Calculated properties

PBE predicts that a S atom occupying a Te lattice site (S_Te) (3-fold site) in SnGe2SeTe2 (P3m1, No. 156) (1 in 8) has a calculated width of the largest electronic gap close to E_F of 0.290 eV and a calculated E_gap (HOMO-LUMO) of 0.290 eV. PBE gives the (0001) facet of α-Ti (P6_3/mmc, No. 194) (20.4 Å film) (remark: doubtful: it includes the strain energy of another functional's geometry) a surface formation energy of 2.0 J m⁻². In the lab, Ti (P63/mmc) shows a mean surface energy of 1.7 J/m². PBEsol predicts that the (1 0 0) facet of Ti3Cr2N5 (C2/m, No. 12) (12.6 Å film) has a mean nearest-neighbour (NN) spacing of 1.982 Å, a film thickness measured between the outermost atomic centers of 11.44 Å and a minimum distance between any two atoms of 1.863 Å. LDA gives Al substituting for Zn in MgZnO2 (P3m1) (11.1% Al) a calculated width of the largest electronic gap close to E_F of 1.721 eV and a calculated E_gap (HOMO-LUMO) of 0.000 eV. As measured, Mg0.5Zn0.5O (alloy) has a band gap of 4.5 eV (film, metastable solid solution). rigid-ion Morse (force field) gives BaZrO3 (Imma, No. 74) (remark: doubtful) a mean atomic volume of 15 Å^3/atom. As measured, BaZrO3 (Pm-3m) has a volume of 14.73 Å³/atom (diffraction). HSE06 predicts that zinc-blende TiC (F-43m, No. 216) has a calculated bandgap of 1.1 eV. PBEsol gives HfTi2SiO8 (Pm, No. 6) a mean atomic volume of 10 Å^3/atom. r²SCAN gives the (11-20) facet of RbSrCO3F (P-6m2, No. 187) (7.9 Å film) a mean nearest-neighbour (NN) spacing of 1.841 Å, a film thickness measured between the outermost atomic centers of 7.409 Å and a minimum distance between any two atoms of 1.263 Å. PBEsol gives the (11-20) facet of Ni2In-type MnCoGe (8.2 Å film) a net magnetization of 1.2 μB/atom. PBEsol gives the (0 1 0) facet of CdCrTe2 (R3m, No. 160) (8.9 Å film) a surface formation energy of 0.2 J m⁻². revPBE+D3(BJ) predicts that InGaAlSbAs2 (C2, No. 5) (remark: doubtful: it includes the strain energy of another functional's geometry) has an enthalpy of formation of -0.1 eV atom⁻¹. r²SCAN predicts that a N atom occupying an O lattice site (N_O) in rutile SnO2 (1 in 32) has a substitution energy of 4.6 eV. PBE gives SiO2 (C2, No. 5) a calculated width of the largest electronic gap close to E_F of 6.456 eV and a calculated E_gap (HOMO-LUMO) of 6.456 eV. In experiments on SiO2 (α-quartz, P3121), the band gap is 8.9 eV. PBE+D3(BJ) predicts that an In atom occupying a Cd lattice site (In_Cd) (site 2 of 2) in Cd2SeSO8 (Pm, No. 6) (1 in 4) (remark: doubtful: it includes the strain energy of another functional's geometry) has a substitution energy of 0.5 eV. PBE gives the (110) surface of Mn2CoNi (P4/mmm) (4.0 Å film) a work function φ of 4.4 eV. PBE+D3 predicts that GaP (remark: doubtful: it includes the strain energy of another functional's geometry) has an enthalpy of formation of -0.4 eV atom⁻¹. Experiment gives it a formation enthalpy of -102 kJ/mol, or -0.529 eV/atom (cubic).